rock-salt SrSe [Fm-3m] by DFT-r2SCAN → volume 30.9 Å³/atom [lab value: volume = 30.23 Å³/atom (diffraction)]